First-principles data

Compound & Space group & Theory & Remark & Volume [Å³/atom] & expt. \\
\hline
Mn3MgC & Pm-3m & r2SCAN & doubtful & 13.4 & - \\
NiCo$_{3}$Pd$_{2}$O$_{6}$ & C2/m, monoclinic & PBE & - & 10.3 & - \\
ordered In$_{0.5}$Ga$_{0.5}$P$_{0.5}$As$_{0.5}$ & P3m1, trigonal & PBE & - & 25.1 & - \\
RuZrN$_{2}$ & R$\bar{3}$m, rhombohedral & PBE & - & 10.7 & - \\
Bi$_{3}$SbTe$_{6}$ & Cm, monoclinic & PET-OMat-S+D3(BJ) (machine-learned potential) & - & 33.4 & - \\
Hf2CN & P4/mmm & PBEsol & - & 11.8 & - \\
ordered In$_{0.75}$Ga$_{0.25}$P & Cm, monoclinic & PBEsol & - & 24.0 & - \\
cuprite-type argentous oxide & - & PBEsol & - & 17.3 & volume 17.98 Å³/atom (diffraction) \\
ordered Hf$_{0.5}$Ti$_{0.5}$NCl & P2$_{1}$/m, monoclinic & rev-vdW-DF2 & - & 18.0 & - \\
Pd$_{3}$Cs$_{2}$Se$_{4}$ & Fmmm, orthorhombic & SevenNet-0 (machine-learned potential) & - & 30.6 & - \\
ordered Sc$_{0.5}$In$_{0.5}$N & P4/mmm, tetragonal & PBEsol & - & 11.9 & - \\
Pb$_{2}$Pd & I4/mcm, tetragonal & PET-OMat-S (machine-learned potential) & - & 24.5 & volume 22.95 Å³/atom (diffraction) \\
mercuric sulfide (HgS) & P6$_{3}$mc, hexagonal & PET-OMAD-S (machine-learned potential) & - & 25.3 & HgS (F-43m): volume 25.05 Å³/atom (diffraction) \\
IrCo3Ru2 & P-3m1 & PET-OMat-S (machine-learned potential) & - & 12.7 & - \\
indium disilicate (In$_{2}$Si$_{2}$O$_{7}$) & C2/m, monoclinic & PBE & - & 12.4 & volume 11.89 Å³/atom (300 K, diffraction) \\
SnGeSb$_{2}$Se$_{2}$Te$_{3}$ & Cm, monoclinic & SevenNet-0 (machine-learned potential) & - & 32.1 & - \\
ScZr4AlN2 & P-6m2 & SevenNet-l3i5 (machine-learned potential) & - & 17.2 & - \\
Sr2CaHg3 & P-3m1 & PBEsol & - & 28.8 & - \\
Zn5S4Te & I-4m2 & LDA & - & 20.2 & - \\
β-platinum diiodide & - & PET-OMAD-S (machine-learned potential) & - & 31.5 & - \\
CaZrNb2O8 & C2 & MACE-MPA-0 (machine-learned potential) & - & 12.3 & - \\
beta-TaNO & P2$_{1}$/c, monoclinic & MACE-MPA-0+D3(BJ) (machine-learned potential) & - & 10.7 & volume 10.76 Å³/atom (diffraction) \\
TiV3Co3PdSi4 & Pm & SevenNet-l3i5 (machine-learned potential) & - & 12.9 & - \\
KSn2SiP3 & Pmc21 & PET-OMAD-S (machine-learned potential) & - & 25.5 & - \\
zinc tin nitride (ZnSnN$_{2}$) & R3m, rhombohedral & PBE & - & 14.1 & - \\
Co6Cu & R-3m & PBEsol & - & 10.5 & - \\
ilmenite potassium metaantimonate & - & PET-MAD-S 1.6 (machine-learned potential) & - & 15.5 & volume 15.11 Å³/atom (diffraction) \\
HgZn4SeS2Te2 & R3m & PBEsol & doubtful: the k-mesh, or the interpolation on it, may be too coarse & 24.6 & - \\
RbLuSe2 & R-3m & MACE-MPA-0 (machine-learned potential) & - & 30.0 & volume 29.06 Å³/atom (153 K, diffraction) \\
CsRb3Pt2Cl12 & P-4m2 & PBE & - & 30.6 & - \\
rock-salt thallous bromide & Fm$\bar{3}$m, cubic & PW91 & - & 37.5 & TlBr (Pm-3m): volume 31.52 Å³/atom (diffraction) \\
CdI2-type magnesium dichloride & - & PBE+D3(BJ) & - & 22.1 & volume 22.68 Å³/atom (diffraction) \\